W2CoAl3 (R-3m) / BLYP / calculated band gap 0.00 eV
silicon(IV) fluoride (SiF4) (Fdd2) / rev-vdW-DF2 / calculated band gap 7.57 eV
monoclinic calcium dicarbide-III / PBEsol+D3 / calculated band gap 2.07 eV
Rh4NiAg5 (P3m1) / HSE06 / calculated band gap 0.00 eV
MgZnPt3Si (R3m) / HSE06 / calculated band gap 0.00 eV
bismuth indate (BiInO3) (Pna21), +2.25% (100) biaxial strain / HSE06 / calculated band gap 4.15 eV
Mo3Au5 (Cmmm) / r²SCAN / calculated band gap 0.00 eV
Ge3Bi2Te6 (R-3m), [1-100]–[0001] shear strain: +3.6% / r²SCAN+rVV10 / calculated band gap 0.66 eV; vs observed: unstrained Ge3Bi2Te6 (R-3m): band gap 0.24 eV (0 K, intrinsic conductivity against temperature)
Rh5Co (P-3m1), (0001) in-plane biaxial strain of +1%, no out-of-plane cell relaxation / PBEsol+DMFT / calculated band gap 0.00 eV
In3Ga5Sb5As3 (Pmm2) / vdW-DF2 / calculated band gap 0.00 eV
ScCu2O4 (I41/a) / HISS / calculated band gap 0.00 eV
Li5HF4 (R-3m), +3% (0001) biaxial strain / DD-RSH-CAM (remark: doubtful: the k-mesh, or the interpolation on it, may be too coarse) / calculated band gap 9.07 eV